crystal & symmetry & case & method & formation energy from the elements [eV atom⁻¹] & lab value \\
\hline
ErAu$_2$ & I4/mmm & - & vdW-DF3-opt2 & -0.93 & - \\
columbite-type nickel(II) niobate & - & - & DFT (PBE) & -2.23 & - \\
La2S3 & Pnma & - & RPBE & -2.13 & formation enthalpy -1184 kJ/mol, or -2.454 eV per atom \\
AgGaTe2 & I-42d & - & vdW-DF2 & -0.29 & formation enthalpy -140.2 kJ/mol \\
FeSi-type RuGe & - & - & DFT (PBE) & -0.26 & - \\
chalcopyrite ZnSiP2 & I-42d & - & revPBE+D3 & -0.29 & formation enthalpy -123.9 kJ/mol \\
Li2ZnGe & F-43m & - & PBE0 & -0.36 & - \\
titanium(III) oxybromide & Pmmn & - & vdW-DF3-opt2 & -2.27 & - \\
orthorhombic palladium monogermanide & - & structure relaxed at the r²SCAN level & RPA & -0.43 & - \\
CsCl-type thallous bromide & - & - & r2SCAN+D3 & -0.97 & formation enthalpy -172 kJ/mol (298 K) \\
LuAg2 & I4/mmm & - & OFR2 & -0.33 & - \\
Rb2TeI6 & Fm-3m & - & r2SCAN+D4 & -0.88 & - \\